## RbGaH2 (Pnma)
DFT-HSE06 results
calculated E_g: 2.10 eV

## Ba3AgSbO6 (R-3c)
DFT-r2SCAN results
calculated E_g: 2.56 eV

## KLiSi2O5 (P21)
DFT-r2SCAN results
calculated E_g: 5.55 eV

## RhOF (P213)
DFT-r2SCAN results
calculated E_g: 0.33 eV

## Na4CaMoO6 (Fddd)
DFT-r2SCAN results
calculated E_g: 2.82 eV

## Rb2BiCl4F (Cmcm)
r²SCAN+rVV10 results
calculated E_g: 3.09 eV

## KBiIr2O6 (R-3)
DFT-r2SCAN results
calculated E_g: 0.88 eV

## HfGaSb (I4/mmm)
DFT-r2SCAN results
calculated E_g: 0.00 eV

## Ca4OF6 (P42/nmc)
DFT-r2SCAN results
calculated E_g: 5.39 eV

## RuIrP (F-43m)
DFT-r2SCAN results
calculated E_g: 0.00 eV

## CaTiF6 (R-3)
DFT-r2SCAN results
calculated E_g: 5.47 eV

## W4Re2B3 (I4/mcm)
DFT-r2SCAN results
calculated E_g: 0.00 eV

## BaYCu4 (Pmma)
DFT-r2SCAN results
calculated E_g: 0.00 eV

## CsSi3P3 (P2/m)
DFT-HSE06 results
calculated E_g: 1.83 eV

## BaAs4O6Te (P6/mmm)
DFT-HSE06 results
calculated E_g: 1.33 eV

## Be3Te2Se (Cmc21)
DFT-HSE06 results
calculated E_g: 3.20 eV

## MgIn2Se4 (R-3m)
HSE06+D3 results
calculated E_g: 1.39 eV

## NbFeSi (Pnma)
DFT-r2SCAN results
calculated E_g: 0.00 eV

## Ti4AlGe7 (I-4m2)
DFT-r2SCAN results
calculated E_g: 0.00 eV

## CsTlCl3 (Fm-3m)
DFT-HSE06 results
calculated E_g: 1.50 eV
measured: CsTlCl3 (double perovskite): band gap 2.5 eV (indirect)

## Lu2ScGa5O12 (I41/acd)
DFT-r2SCAN results
calculated E_g: 4.12 eV

## NaTe2O4Cl (P4/mmm)
QSGW results
calculated E_g: 2.62 eV

## ThSnCl6 (P-6)
DFT-HSE06 results
calculated E_g: 4.11 eV

## TlAlO2 (R32)
an optimally tuned hybrid with spin-orbit coupling results
calculated E_g: 3.77 eV

## SrLaAl4 (P6/mmm)
DFT-r2SCAN results
calculated E_g: 0.00 eV

## Bi5SbO8(PO4)2 (P2)
r²SCAN+rVV10 results
calculated E_g: 1.56 eV

## lambda-LaBO3
r²SCAN+rVV10 results
calculated E_g: 5.32 eV

## NbOCl3 (Cc)
r²SCAN+rVV10 results
calculated E_g: 2.60 eV

## CuAlSnTe4 (I-4)
DFT-HSE06 results
calculated E_g: 0.74 eV

## K2Tl10U3O15 (Cm)
DFT-HSE06 results
calculated E_g: 2.81 eV

## γ-TaON
DFT-HSE06 results
calculated E_g: 3.42 eV
measured: band gap 2.03 eV (powder, optical)

## Bi2O2Se (I4/mmm)
r²SCAN+rVV10 results
calculated E_g: 0.86 eV